First-principles data

formula  space group  system  method  remark  result  experiment
RbKNaSb  P-6m2  -  SevenNet-l3i5 (machine-learned potential)  -  K_0 14 GPa  -
SrCaCu₂As₂  P3̄m1  +1.5% strain applied along the [0001] axis  r2SCAN meta-GGA  doubtful: the gap is so narrow that the bands may be crossed or inverted  calculated bandgap 0.03 eV  -
Ni₇Cd  Fm3̄m  -  GAM  -  total magnetic moment per atom 0.48 μB/atom  -
Ti3SSe3Te2  P3m1  on the lattice of Zr3SSe3Te2  rev-vdW-DF2  -  density of states N(E) averaged over approximately E_F ± 0.2 eV 0.508 states/eV per atom  -
FeRuZn₆  Cmcm  -  SevenNet-0 (machine-learned potential)  -  V/N 13.7 Å³ per atom  -
NaHgS  C2/m  -  WC  -  ΔH_f -0.60 eV per atom  -
CaCu₆Ge₂  P4/mmm  -  HSE06 hybrid DFT  -  K_0 92 GPa  -
D022 Pd₃In  -  +3.6% shear deformation between [100] and [001]  r²SCAN+rVV10  -  power reflection coefficient at 589 nm 62.68 %; refractive index at 589 nm 2.435; extinction coefficient at 589 nm 3.781; refractive index at 193 nm 1.343; extinction coefficient at 193 nm 1.442  -
LiGaC₄N₄  P4̄3m  -  PET-OMAD-S+D3(BJ) (machine-learned potential)  -  shear modulus (VRH average) 2.06 GPa; Hill-averaged Young's modulus 6.04 GPa; C11 31.37 GPa; C12 30.09 GPa; C44 4.27 GPa; ν (Hill average) 0.467  -
Sr₂Mg₂ZnGa₃Si₄  Cm  -  DFT (PBEsol)  -  V/N 19.8 Å³ per atom  -
SrLa4Mg  P4/mmm  -  DFT (PBEsol)  -  lowest zone-center optical phonon frequency (negative if imaginary) 39.31 cm⁻¹  -
Rh7Li  Fm-3m  -  GFN1-xTB (tight binding)  -  lowest zone-center optical phonon frequency (negative if imaginary) 106.4 cm⁻¹  -
ZrS  P63/mmc  -  MS0  -  V/N 17.7 Å³ per atom  ZrS (P4/nmm): volume 19.88 Å³/atom (diffraction)
carbon diselenide (CSe₂)  Cmce  -  r²SCAN0  -  calculated smallest valence-to-conduction band gap at the same k-point 3.645 eV  -
MgCu₂SiSSe₃  P1  ordered, space group P1, 50% unlike pairs  HSE06 hybrid DFT  -  ΔH_f -0.71 eV per atom  -
wurtzite-derived beryllium silicon nitride  -  (010)-plane biaxial strain: -1.5%  r2SCAN meta-GGA  -  calculated bandgap 5.80 eV  -
Cd₃ZnS₃Se  Amm2  -  TASK  -  electron band mass 0.20 m_e  -
Pb₃Be₃S₂Se₄  Cm  -  r²SCANh  -  calculated smallest valence-to-conduction band gap at the same k-point 2.136 eV  -
Mn₃Pd₅  P4/mmm  FM  DFT-LDA  -  density of states N(E) averaged over approximately E_F ± 0.4 eV 0.689 states/eV per atom; DOS spin polarization near E_F -1.05 %; largest on-site spin moment 3.759 μ_B  Mn3Pd5 (orthorhombic, Cmmm): ordered moment 4.2 μB (powder, for Mn, one of two inequivalent Mn sites, neutron diffraction)
Ru₂Si  Fm3̄m  -  r²SCAN-L  -  density of states N(E) averaged over approximately E_F ± 0.2 eV 1.142 states/eV per atom; avg. Fermi velocity v_F 4.768 10⁵ m/s  -
TaCu₂  Fd3̄m  -  OFR2  -  V/N 13.3 Å³ per atom  -
beryllium peroxide (BeO₂)  Pa3̄  -  MACE-MPA-0 (machine-learned potential)  without LO-TO splitting  highest optical phonon frequency at Γ 742 cm⁻¹  -
Ag3In  I4/mmm  -0.8% uniaxial strain along [001]  r2SCAN meta-GGA  -  density of states N(E) averaged over approximately E_F ± 0.2 eV 0.273 states/eV per atom; avg. Fermi velocity v_F 13.66 10⁵ m/s; strain energy E_s 0.118 meV per atom; σ_uniaxial (tensile > 0) -0.328 GPa  -
CoZn₆Pd  P4/mmm  pressurized to 20 GPa  BEEF-vdW  -  calculated bandgap 0.00 eV  -
Mg2Pb2SbPAs2  P1  -  r2SCAN meta-GGA  -  ΔH_f -0.21 eV per atom  -
ScZrP₂  Fd3̄m  -  MACE-MPA-0 (machine-learned potential)  -  V/N 18.3 Å³ per atom  -
cadmium metaborate (CdB₂O₄)  Cccm  -  r²SCAN-L  -  calculated bandgap 3.38 eV  -
scandium niobate (ScNbO₄)  Cmmm  +0.8% strain applied along the [100] axis  GW (G0W0 from r²SCAN)  -  calculated smallest valence-to-conduction band gap at the same k-point 3.682 eV  unstrained ScNbO4 (monoclinic wolframite-type, P2/c): band gap 4.8 eV (powder, UV-vis diffuse reflectance)
MnFe₈Pd₂Ni  Pmm2  -  PET-OMat-S (machine-learned potential)  -  V/N 12.3 Å³ per atom  -
GeW4Se10  P-3m1  -  r²SCAN+rVV10  -  ΔH_f -0.27 eV per atom  -
Hf₂OsIn  P4/mmm  -  WC  -  calculated bandgap 0.00 eV  -
ordered Cs₀.₅K₁.₅S  P4̄m2  -  SevenNet-0 (machine-learned potential)  -  shear modulus (VRH average) 4.55 GPa; Hill-averaged Young's modulus 12.49 GPa; C11 23.69 GPa; C12 16.27 GPa; C13 9.75 GPa; C33 29.14 GPa  -